First-principles data

crystal	symmetry	system	functional	remark	result	lab value
GaInNAs(11-20) surface	P3m1	thickness t = 3.8 Å	r²SCAN	-	calculated smallest direct gap 2.168 eV	-
InCsBr2	C2/c	-	sX-LDA	-	calculated band gap 2.5 eV	-
FeZr2Hf4As2	Amm2	-	r2SCAN+rVV10	-	calculated band gap 0.0 eV	-
TaZrHfSe6	P3m1	Cl(Se) (site 2 of 6), substituted fraction x = 1/24	r²SCAN	doubtful: it includes the strain energy of another functional's geometry	substitution energy -0.3 eV	-
CrTa2B2	P4/mbm	Ga(B), substituted fraction x = 1/12	optB88-vdW	doubtful: it includes the strain energy of another functional's geometry	substitution energy 3.1 eV	-
Co16Ru4ZrHf3	P-43m	-	r²SCAN	-	density 10.70 g/cm³; mean distance to the nearest neighbour 2.507 Å; lattice constant a 6.742 Å; mean distance from Zr to its 16 nearest neighbours 2.834 Å; mean distance from Hf to its 16 nearest neighbours 2.822 Å	-
AlTa3	Pm-3n	Zr(Ta), substituted fraction x = 1/24	HSE	-	substitution energy 0.2 eV	-
Heusler TiCo2Sn	Fm-3m	-	r²SCAN	-	density of states within about 0.4 eV of the Fermi level 0.236 states/eV per atom; spin polarisation near the Fermi level 84.66 %; largest spin moment on one atom 1.204 μB	ordered moment 1.03 μB (for Co, Moment per Co)
Ir3Ca5S4O8	Amm2	-	vdW-DF-cx	doubtful: it includes the strain energy of another functional's geometry	formation energy -1.8 eV/atom	-
In4Ba3Ge2	C2/m	-	HSE12s	-	density of states within about 0.4 eV of the Fermi level 0.242 states/eV per atom	-
SnPbMgS3(11-20) surface	P3m1	thickness t = 5.9 Å	HSE	-	calculated smallest direct gap 0.854 eV	-
RhTi5Sb2(101) surface	I4/mcm	thickness t = 6.9 Å	GGA-PBEsol	-	surface energy 1.8 J/m2	-
L12 GaFe3	Pm-3m	Ir(Ga), substituted fraction x = 1/8	r²SCAN	doubtful: two programs disagree under PBEsol	net spin moment of the cell 60.73 μB	-
HgEu(110) surface	Pm-3m	thickness t = 5.4 Å	PBEsol+SOC	-	largest spin moment on one atom 6.611 μB; largest orbital moment on one atom, in size 0.229 μB	-
silver aluminium oxide	P6_3/mmc	S(O), doped with 6.25% sulfur	B3PW91	-	calculated widest gap near the Fermi level 3.128 eV; calculated gap between filled and empty levels 3.128 eV	AgAlO2 (Pna21): optical gap 2.8 eV (give or take 0.1, at an unstated temperature, by diffuse reflectance, on a powder)
Al2CoRu2	I4/mmm	-	HSE	doubtful: it includes the strain energy of another functional's geometry	formation energy -0.5 eV/atom	-
MgCoGe	P4/nmm	Ir substituting for Co, 1 in 8	AM05	doubtful: it includes the strain energy of another functional's geometry	substitution energy -0.2 eV	-
Co3Ni7	C2/m	neutral Ni vacancy (site 4 of 4), 30-atom cell	HSE	doubtful: the run may have ended in a false, metastable or unconverged electronic or spin state	density of states within about 0.4 eV of the Fermi level 0.280 states/eV per atom; spin polarisation near the Fermi level -25.11 %; net spin moment of the cell 32.94 μB; largest spin moment on one atom 2.244 μB	-
CsSe3	P-1	-	PET-OMat-S (machine-learned potential)	-	volume 39 Å³/atom	-
Cu2SiSeTe2	Cmc21	-	HSE	-	calculated smallest direct gap 1.362 eV	-
LaAuAs	P63/mmc	(11-20) surface, 6.6 Å film	N12	-	work function 3.3 eV	-
AgZrHf(110) surface	I4mm	thickness t = 9.0 Å	HSE	-	calculated band gap 0.0 eV	-
Nb3B2	P4/mbm	-	HSE	-	density of states within about 0.4 eV of the Fermi level 0.231 states/eV per atom	-
WCrB	Immm	(100) surface, 7.6 Å film	GGA-PBEsol	-	surface energy 4.3 J/m2	-